VCr5Co4 (P4/mmm, tetragonal) | PET-OMat-S (machine-learned potential) | minimum optical phonon frequency ω_min at the Γ point (imaginary modes negative) 81.39 cm^-1
TiSnS2Se2 (P2/m, monoclinic), (100) biaxial strain, ε = -3% | PBE+D3(BJ) | lattice constant a 5.992 Å | lattice constant b 3.451 Å | c-axis lattice parameter 6.204 Å | volumetric mass density 5.031 g cm⁻³ | ⟨dNN⟩ 2.491 Å | shortest Sn–neighbor distance in the first coordination shell 2.543 Å
MgGa3 (Pm-3m, cubic) | PBEsol | volumetric mass density 5.400 g cm⁻³ | ⟨dNN⟩ 2.939 Å | lattice constant a 4.156 Å | average of the 12 shortest interatomic distances from the Mg site 2.939 Å
K4InTaCl12 (R-3m), -3% biaxial strain in the (0001) plane | PBEsol | strain along the (0001) plane normal 2.081 %
TaMoN2 (P-3m1, trigonal), (10-10) biaxial strain, ε = +0.8% | PET-OMAD-S (machine-learned potential) | mean atomic volume 10.3 Å3/atom
GdHf2Al2 (P42/mnm, tetragonal) | PBE+U | magnetic moment 1.62 μ_B/atom
4H-zinc(II) sulfide, initial structure: P63mc | MACE-MPA-0 (machine-learned potential) | total-energy difference E − E_Cm 0.61 meV per atom
L12 Pd3Fe (Pm-3m) | MACE-MPA-0 (machine-learned potential) | incompressibility 171 GPa [measured: bulk modulus 188 GPa (atomically ordered cubic (Cu3Au type), single crystal, high-pressure single-crystal neutron diffraction)]
NbSeI2, sheet | HSE06 | VBM depth below vacuum 5.84 eV
InGaS3 (C2/m, monoclinic) | rev-vdW-DF2 (remark: doubtful) | orientationally averaged effective hole mass (harmonic average) 1.121 m_e
HfCo2PdSi4 (Pm, monoclinic), (010) biaxial strain, ε = -0.75% | r2SCAN | mean atomic volume 13.5 Å3/atom
HfMnO2S2 (Cmmm, orthorhombic), at a pressure of 16 GPa | PBEsol | calculated energy band gap 0.00 eV
niobia (Pbam, orthorhombic) | r2SCAN | lattice constant a 5.493 Å | lattice constant b 12.36 Å | c-axis lattice parameter 3.546 Å | volumetric mass density 3.666 g cm⁻³ | ⟨dNN⟩ 1.847 Å [measured: Nb2O5 (phase not stated): density 4.47 g/cm³ (given as specific gravity)]
wurtzite mercuric telluride, in the unit cell of CdTe | PBEsol+D3(BJ) | θD^el 130.4 K [measured: unstrained HgTe (sphalerite, F-43m): Debye temperature 142 K (0 K)]
Mo3PdPt2Si3 (P3m1) | PET-OMat-S (machine-learned potential) | formation enthalpy 0.00 eV atom⁻¹
silicon dioxide (I41/amd, tetragonal) | PBE | static relative permittivity 9.5 [measured: SiO2 (amorphous): static permittivity 3.9 (298 K)]
CsRbGe2Cl6 (Pm, monoclinic) | r2SCAN | calculated smallest valence-to-conduction band gap at the same k-point 4.052 eV
lead(II) selenide, sheet | HSE06@PBE | VBM depth below vacuum 4.59 eV
CdSnHg2Se4 (Pmmm, orthorhombic), in the unit cell of CdSnHg2S4 | r2SCAN | calculated energy band gap 0.00 eV
Sc2Ge2S5 (P-3m1, trigonal) | HSE06 | calculated energy band gap 1.37 eV
ordered Cd0.5Zn0.5Te (P3m1, trigonal), +1.5% axial strain along [11-20] at fixed cross-section | GLLB-SC | calculated energy band gap 1.39 eV
PdFe (Pm-3m) | r2SCAN (remark: not the ground state) | magnetic moment 1.78 μ_B/atom [measured: PdFe (disordered fcc, Fm-3m): saturation moment per atom 1.5 μB (298 K, atomically disordered)]
4H-silicon carbide (P63mc, hexagonal), (0001) biaxial strain, ε = +1.5% | PBE | average electron effective mass 0.34 m_e [measured: unstrained SiC (4H, P63mc): electron mass 0.36 m_e (conductivity)]
TiNbN2 (Imma) | PBEsol | N(E) within ~0.4 eV of EF 0.422 states/eV per atom